First-principles data

Q: What does GGA-PBE give for Ti2Nb4Fe7 in R-3m?
A: The lattice parameter along the a axis is 4.827 Å and the c lattice constant is 26.79 Å.

Task: estimate the GGA-PBEsol result for rhombohedral BaTiO3 (+2% equibiaxial strain in (0001)).
Answer: lattice parameter along the a axis 5.762 Å, c lattice constant 6.904 Å, ρ_calc 5.852 g/cm3, mean nearest-neighbour distance 2.052 Å, shortest Ba nearest-neighbour distance 2.768 Å and distance from Ba to its farthest first-shell neighbor 2.914 Å
In the lab, unstrained BaTiO3 (P4mm) shows a density of 6.02 g/cm³ (300 K). In the lab, unstrained BaTiO3 (R3m) shows a = 5.656, c = 6.953 Å (diffraction).

Task: estimate the GGA-PBEsol result for ZnSiO3 in #44.
Answer: lattice parameter along the a axis 2.751 Å, b lattice parameter 10.86 Å, c lattice constant 5.868 Å, ρ_calc 5.358 g/cm3, mean nearest-neighbour distance 1.832 Å and shortest O nearest-neighbour distance 1.776 Å
Measurements on ZnSiO3 (ilmenite, R-3) find a density of 5.253 g/cm³ (X-ray density, powder X-ray diffraction).

Q: What does GGA-PBEsol give for LiCu3O2 in #166?
A: The lattice parameter along the a axis is 5.927 Å, the c lattice constant is 7.359 Å, the ρ_calc is 5.109 g/cm3 and the mean nearest-neighbour distance is 1.820 Å.